We ran Meep, on r2SCAN+rVV10 with the gap of G₀W₀@r2SCAN on antifluorite Mg₂Si (gap: G0W0, wavelength: 365, period: 100, width: 30, height: 150) and found that its 365 nm extinction ratio as a wire-grid polarizer is 47.5 dB and its pass-axis transmittance of the wire grid at 365 nm is 62 %.
We ran r²SCAN on Mn5Fe3 in Cmmm and found that its ρ_calc is 7.25 g cm⁻³, its energy above the convex hull of competing phases is 71 meV/atom, its cohesive energy of the solid is 3.70 eV/atom and its N(E_F) is 0.54 per eV per atom.
We ran r²SCAN on Mn₅Ga in Cmmm and found that its ⟨ε_2^inter⟩ (λ = 800–2500 nm) is 34.3, its average 700–1350 nm optical absorption per particle volume for a small spherical nanoparticle in water is 7.9 μm² per μm³ and its average 400–700 nm optical absorption per particle volume for a small spherical nanoparticle in water is 17.5 μm² per μm³.
When BaCrO₄ in Pnma is calculated with r²SCAN, the volume per atom is 15.4 Å3/atom. When BaCrO4 (Pnma) is measured, the volume is 15.38 Å³/atom (diffraction).
We ran DD-RSH-CAM with spin-orbit coupling on CdGaPS in P3m1 and found that its calculated bandgap difference (lowest direct − fundamental, DD-RSH-CAM) is 0.00 eV.
When Ba₃(BO₃)P in P6₃/mmc is calculated with r2SCAN+rVV10, the heat of formation is -2.54 eV/atom.
We ran r2SCAN0 on AlTaO₄ in C2/m (remark: without LO-TO splitting) and found that its maximum zone-center phonon frequency (no LO-TO splitting) is 984 cm^-1.
We ran r²SCAN on NiIrF₆ in R3̄ and found that its ρ_calc is 6.30 g cm⁻³, its energy above the convex hull of competing phases is -61 meV/atom and its cohesive energy of the solid is 4.03 eV/atom.
We ran r²SCAN on ZnIn₂SnP₄ in I4̄ and found that its volume per atom is 24.0 Å3/atom.
When Sc2IrGa in P4/mmm is calculated with r²SCAN, the volume per atom is 17.6 Å3/atom.
When Sr₂YIrO₆ in P2₁/c is calculated with r²SCAN, the maximum atomic magnetic moment μ_max is 0.86 μ_B, the magnetic polarization J is 0.17 T, the modulus of the electron spin polarization P(E_F) is 100 % and the energy advantage of parallel spin alignment over the best alternative arrangement is 12 meV per magnetic atom.
We ran r²SCAN on Ta₂Fe₃Be in R3̄m and found that its shear elastic modulus is 109 GPa and its Young's modulus of elasticity is 277 GPa.
We ran HSE on Bi₂O₂Se in I4/mmm and found that its calculated min. direct gap is 2.20 eV.
We ran r2SCAN+rVV10 with independent particles and HSE06's gap, where absorption reaches 1 per μm on ordered In₁.₅Ga₀.₅O₃ in R3 (remark: by direct transitions alone, 0.34 eV above the indirect gap) and found that its threshold energy hν for an absorption coefficient of 1 per micron is 3.41 eV.
When BiGa₂S₄ in P4/nnc is calculated with r2SCANh, the calculated min. direct gap is 3.53 eV, the calculated E_g (with SOC) is 2.51 eV, the ρ_calc is 4.55 g cm⁻³ and the energy above the convex hull of competing phases is -33 meV/atom.
We ran r²SCAN on CsCl-type GdAu and found that its total magnetic moment per atom is 0.00 μB/atom.
When Ag₂BeSiTe₄ in I4̄2m is calculated with Meep, on r2SCAN with the gap of HSE06, the flat-lens zone efficiency at λ = 365 nm is 12.4 %.
When Rb₂Mn₃Te₄ in Ibam is calculated with r²SCAN, the maximum atomic magnetic moment μ_max is 4.33 μ_B, the magnetic polarization J is 0.00 T and the energy advantage of parallel spin alignment over the best alternative arrangement is -205 meV per magnetic atom.
We ran Boltzmann equation in r2SCAN+rVV10 on ZrMo₂O₈ in C2/m and found that its fractional contribution of intermode tunnelling to κ_ph at T = 300 K from the phonon Boltzmann equation in r2SCAN is 20.05 %, its lattice thermal conductivity anisotropy ratio κ_max/κ_min at 300 K (BTE, r2SCAN) is 1.88, its smallest principal value of the lattice thermal conductivity tensor at 300 K from the Boltzmann transport equation with r²SCAN is 1.51 W m-1 K-1, its mean relative spectral width of the phonon modes at 300 K from Boltzmann transport theory at the r²SCAN level is 4.91 % and its direction-averaged lattice thermal conductivity κ_L at 300 K from dispersion-corrected r2SCAN is 2.15 W m-1 K-1.
We ran Boltzmann equation in r2SCAN on SrSiN₂ in P2₁/c and found that its fractional contribution of intermode tunnelling to κ_ph at T = 300 K from the phonon Boltzmann equation in r2SCAN is 8.63 %, its lattice thermal conductivity anisotropy ratio κ_max/κ_min at 300 K (BTE, r2SCAN) is 1.81, its smallest principal value of the lattice thermal conductivity tensor at 300 K from the Boltzmann transport equation with r²SCAN is 3.01 W m-1 K-1, its average frequency-normalised phonon broadening at 300 K at the r2SCAN level is 1.9 % and its directionally averaged lattice thermal conductivity κ_L at 300 K from the r2SCAN phonon BTE is 4.28 W m-1 K-1.
We ran r²SCAN on RaGa2O4 in P63 and found that its total magnetic moment per atom is 0.00 μB/atom.
We ran the Bethe-Salpeter equation (on r2SCAN's bands) on DyHCl₂ in P6₃/mmc and found that its BSE-calculated electron–hole binding energy of the lowest-lying spin-singlet exciton is 0.699 eV, its ΔE_ST is 235.3 meV, its oscillator strength of the first bright exciton along its strongest polarization direction is 12.67 per nm³, its total oscillator strength per unit volume of the lowest-energy bright exciton is 8.45 per nm³, its energy spacing from the lowest singlet exciton (S_1) to the first nondark one is 16 meV and its energy of the first bright exciton relative to the lowest singlet exciton is 16 meV.
We ran r²SCAN on AgZn₂InTe₄ in I4̄ (temperature: 300) and found that its lattice contribution to the c-axis thermal conductivity at 300 K from Boltzmann transport theory at the r2SCAN level is 3.62 W m-1 K-1 and its r2SCAN isotope effect P = (κ_pure − κ_nat)/κ_nat on the lattice thermal conductivity at 300 K is 0.85 %.
When ordered PrTe₀.₇₅Se₀.₂₅ in R3̄m is calculated with r2SCAN+rVV10, the ρ_calc is 6.81 g cm⁻³, the energy above the convex hull of competing phases is 8 meV/atom and the N(E_F) is 0.44 per eV per atom.
We ran HSE on Cu₂CdSiTe₂S₂ in C2 (remark: without LO-TO splitting) and found that its maximum zone-center phonon frequency (no LO-TO splitting) is 485 cm^-1.
We ran PBEsol, at 300 K with vibrations on Th3P4-type Nd₃Te₄ and found that its atomic volume at 300 K with phonon contributions (PBEsol) is 29.96 Å3/atom. Experiment gives it a volume of 29.95 Å³/atom (diffraction).
When CrTiO₃(OH) in Pmc2₁ is calculated with r2SCAN+U, the volume per atom is 9.7 Å3/atom.
When SrFe₂P₂ in I4/mmm is calculated with r2SCAN+rVV10, the heat of formation is -0.79 eV/atom.
When Zr9Cr4Fe in P63/mmc is calculated with r²SCAN, the shear elastic modulus is 37 GPa and the Young's modulus of elasticity is 98 GPa.
When the Mn₂InCr₃Se₈ (0001) surface in R3̄m is calculated with r²SCAN, the WF is 5.18 eV.
When NaTl₃Th₂Te₆ in C2/m is calculated with AMSET (on r2SCAN's bands), the photodiode electron mobility μ_n is 3.5 cm²/(V s) and the μ_p in the photodiode is 47.7 cm²/(V s).
When K₂MoO₄ in C2/m is calculated with r2SCAN's bands fitted to HSE06's (with spin-orbit coupling), the electronic band gap used (HSE06 hybrid functional, spin-orbit effects included) is 5.87 eV.